* K2AgLuCl6 (Fm-3m), at 4 GPa: PET-OMat-S (machine-learned potential) mean atomic volume 26.5 A^3/atom
* hexagonal dimanganese phosphide (P-62m): SevenNet-0 (machine-learned potential) mean atomic volume 11.6 A^3/atom [measured: volume 12.26 Å³/atom (diffraction)]
* CuBe4P3 (P-6m2), at 1 GPa: PET-OMat-S (machine-learned potential) mean atomic volume 12.7 A^3/atom
* trigonal ordered Hg0.25Zn0.75S0.5Te0.5 (P3m1): Stillinger-Weber (force field) mean atomic volume 25.4 A^3/atom
* monoclinic ordered Ga0.25Al0.75N (Pm): PET-MAD-S 1.6 (machine-learned potential) mean atomic volume 10.7 A^3/atom
* hexagonal ZrTi5 (P-6m2), at 5 GPa: r²SCAN mean atomic volume 17.6 A^3/atom
* tetragonal Ba3ZrPb2O9 (P4/mmm): GGA-PBE mean atomic volume 15.9 A^3/atom
* rhombohedral ordered MgS0.5Se0.5 (R3m): GGA-PBEsol mean atomic volume 24.3 A^3/atom
* chalcopyrite zinc germanium diarsenide: r²SCAN mean atomic volume 22.6 A^3/atom [measured: volume 22.40 Å³/atom (diffraction)]
* NaTaN2 (R-3m): LDA mean atomic volume 11.5 A^3/atom
* trigonal Ta2Zr3MoC6 (P3m1): PET-OMAD-S (machine-learned potential) mean atomic volume 11.6 A^3/atom
* rutile niobium(IV) oxide: GGA-PBE mean atomic volume 12.0 A^3/atom [measured: NbO2 (I41/a): volume 11.59 Å³/atom (diffraction)]